Calculated properties

HZO [P-4m2, No. 115] (-1.6% biaxial strain parallel to (001)) was studied in GGA-PBEsol, where its average volume per atom equals 10.7 A^3/atom.
silver nitrate [R3m, No. 160] was studied in LAK, where its harmonic average of the effective mass of holes over crystal directions equals 2.274 m0.
ZnNaAs [P4/nmm, No. 129] was studied in GGA-PBEsol, where its bulk modulus K equals 43 GPa.
MoW$_{3}$O$_{12}$ [Pmm2, No. 25] (under uniaxial strain of -2.4% in the [010] direction) was studied in GGA-PBE, where its maximum first-shell O–neighbour separation r$_{max}$ equals 1.906 angstrom and its average transverse strain equals 0.949 %.
CrZrCN [Cm] was studied in GGA-PBE, where its density of electronic states g(E) within roughly 0.4 eV on either side of the Fermi level equals 0.216 states/eV per atom and its maximum spin magnetic moment on a single atom equals 2.008 μ_B.
Ge3Si2C [Imm2] (at 10 GPa) was studied in GGA-PBE, where its density of electronic states g(E) within roughly 0.2 eV on either side of the Fermi level equals 0.095 states/eV per atom.
Within GGA-PBE, CuNiRh [I4mm, No. 107] (+2% biaxial strain parallel to (001)) is found to have a computed bandgap of 0.00 eV.
Within GGA-PBE, Mg$_{2}$TeSe [P-6m2, No. 187] is found to have a heat of formation of -1.00 eV atom⁻¹.
Within PW91, Hf2GeSiO8 [Pm] is found to have a computed bandgap of 2.47 eV.
Si$_{3}$Sb$_{4}$ [P6$_{3}$/m, No. 176] was studied in GGA-PBE, where its average volume per atom equals 32.8 A^3/atom.
Within r²SCAN, InBr [Cmcm] is found to have an average volume per atom of 32.6 A^3/atom. As measured, InBr (Cmcm) has a volume of 32.67 Å³/atom (diffraction).
Within PET-OMAD-S+D3(BJ) (machine-learned potential), Bi2Te3 [R-3m] (+2% biaxial strain in the (0001) plane) is found to have an average volume per atom of 32.0 A^3/atom. In the lab, unstrained Bi2Te3 (R-3m) shows a volume of 33.95 Å³/atom (diffraction).
Within GGA-PBEsol, Fe3CoPt3Ni5 [Pmm2] is found to have a maximum first-shell Fe–neighbour separation r$_{max}$ of 2.572 angstrom.
MnP-type palladium monogermanide was studied in r²SCAN (remark: doubtful: it includes the strain energy of another functional's geometry), where its heat of formation equals -0.43 eV atom⁻¹.
SnHfPb$_{2}$O$_{6}$ [I4mm, No. 107] was studied in GGA-PBEsol, where its effective mass of electrons equals 0.32 m0.
CdMg$_{3}$O$_{4}$ [Cm, No. 8] (P = 6 GPa) was studied in LDA, where its effective mass of electrons equals 0.29 m0.
Within GGA-PBE, Li$_{5}$AuCl$_{6}$ [R3, No. 146] (uniaxially strained by +2.4% along [0001], zero transverse strain) is found to have an effective mass of electrons of 0.61 m0.
Within MACE-MPA-0 (machine-learned potential), AlGaLa$_{2}$Se$_{6}$ [C2/m, No. 12] (remark: doubtful: it relaxed to a cell whose proportions differ from the given one's by over 8%) is found to have an average volume per atom of 25.5 A^3/atom.
Within rigid-ion Morse (force field), ZrAl$_{2}$O$_{5}$ [Cmcm, No. 63] (+1% biaxial strain parallel to (001)) is found to have a strain energy per atom of 2.367 meV per atom and an average in-plane stress (tensile positive) of 3.343 GPa.
Within r²SCAN, an atomically thin sheet of GaInS$_{2}$ (remark: doubtful) is found to have a VBM depth below vacuum of 6.86 eV.
barium iron niobate [P4/mmm, No. 123] (-0.75% biaxial strain parallel to (001)) was studied in GGA-PBE, where its density of electronic states g(E) within roughly 0.2 eV on either side of the Fermi level equals 0.239 states/eV per atom, its DOS spin polarization near E$_{F}$ equals -44.81 % and its maximum spin magnetic moment on a single atom equals 3.457 μ_B.
Within WC, tin [P4/nmm, No. 129] (remark: doubtful: this method may have relaxed the cell to another structure than the given one) is found to have a density of electronic states g(E) within roughly 0.4 eV on either side of the Fermi level of 0.528 states/eV per atom.
Within r²SCAN+rVV10, Co$_{2}$Rh [P-3m1, No. 164] (remark: doubtful: it includes the strain energy of another functional's geometry) is found to have a heat of formation of 0.05 eV atom⁻¹.
Within GGA-PBEsol, FeMnMo$_{4}$B$_{4}$ [P4/m, No. 83] (+3% biaxial strain parallel to (001)) is found to have a magnetization M of 0.40 μB/atom.
Within PBE+D3(BJ), Cd$_{2}$SSe [P3m1, No. 156] (+2.25% biaxial strain parallel to (0001)) is found to have a computed bandgap of 0.78 eV.
Within r²SCAN+rVV10, TiZrSi$_{2}$ [Pmmm, No. 47] (P = 16 GPa) is found to have a density of electronic states g(E) within roughly 0.2 eV on either side of the Fermi level of 0.426 states/eV per atom and an average electron speed at the Fermi level of 5.838 10⁵ m/s.
Within GGA-PBEsol, Pr2MgSnO6 [P4/mmm] (at 2.5 GPa) is found to have a dilatation ΔV/V of -1.444 %.
WTa$_{2}$C$_{3}$ [Cmcm, No. 63] was studied in r²SCAN+D3(BJ), where its density of electronic states g(E) within roughly 0.4 eV on either side of the Fermi level equals 0.367 states/eV per atom.
Within r²SCAN, FeLiP [P4/nmm, No. 129] (under uniaxial strain of -1.5% in the [001] direction) is found to have a density of electronic states g(E) within roughly 0.2 eV on either side of the Fermi level of 0.473 states/eV per atom, a strain energy per atom of 0.939 meV per atom and an applied uniaxial stress (σ > 0 for tension) of -1.612 GPa.
Within GGA-PBEsol, BiNb2SbS4 [P-3m1] (-1% biaxial strain in the (0001) plane) is found to have a density of electronic states g(E) within roughly 0.2 eV on either side of the Fermi level of 0.256 states/eV per atom.
HfSi$_{3}$C$_{4}$ [P3m1, No. 156] was studied in r²SCAN+SOC, where its harmonic average of the effective mass of holes over crystal directions equals 0.443 m0.
SnHfSr$_{2}$O$_{6}$ [I4/m, No. 87] was studied in WC, where its computed E$_{g}$ (direct) equals 4.086 eV.